DFT results

We ran N12 on KSbF₆ (space group R3̄, rhombohedral) and found that its me* is 0.99 m_0. In experiments on NiMoO4 (C2/m), the ordered moment is 1.62 μB (for Ni, 1.5 K, neutron powder diffraction). We ran PBEsol+U on wolframite-type NiMoO4 (space group P2/c) and found that its largest on-site spin moment is 1.695 μ_B. When Ca₃Y (space group Cmmm, orthorhombic) is calculated with DFT (PBEsol), the average volume per atom is 37.1 Å³ per atom. When Hg₇Se₆Te (space group R3m, rhombohedral) is calculated with r2SCAN meta-GGA, the average volume per atom is 30.5 Å³ per atom. When SmNiRuGe₂ (space group I4̄m2, tetragonal) is calculated with MACE-MPA-0 (machine-learned potential) (remark: without LO-TO splitting), the highest phonon wavenumber at q = 0 (without LO–TO splitting) is 231 cm⁻¹. When CaSnI4 (space group C2/m) is calculated with TASK, the hole effective mass mh* harmonically averaged over directions is 0.675 m_0. We ran HSE06 hybrid DFT on Li2BaGeS3Se (space group Cm) and found that its average volume per atom is 23.3 Å³ per atom. We ran optB88-vdW on TiVRh (space group P2/c, monoclinic) (external pressure of 10 GPa) and found that its mean density of states in a window of roughly ±0.4 eV centred on EF is 0.993 states/eV per atom. We ran MACE-MPA-0 (machine-learned potential) on Y₂Si₂O₇ (space group Fd3̄m, cubic) and found that its lowest Γ-point phonon frequency excluding acoustic modes (imaginary reported as negative) is 71.77 cm⁻¹. We ran PET-OMAD-S (machine-learned potential) on ordered Zr₀.₅Ti₀.₅O₂ (space group P2₁, monoclinic) and found that its average volume per atom is 10.2 Å³ per atom. Experimentally, HfSi (Pnma) has a formation enthalpy of -34 kcal/mol (298 K, listed as formation energy). When HfSi (space group Cmmm, orthorhombic) is calculated with DFT (PBEsol), the formation energy per atom is -0.53 eV atom⁻¹. We ran DFT-LDA on RhPdP (space group P4/nmm, tetragonal) (at the lattice parameters of RhPdAs) and found that its mean density of states in a window of roughly ±0.2 eV centred on EF is 0.171 states/eV per atom.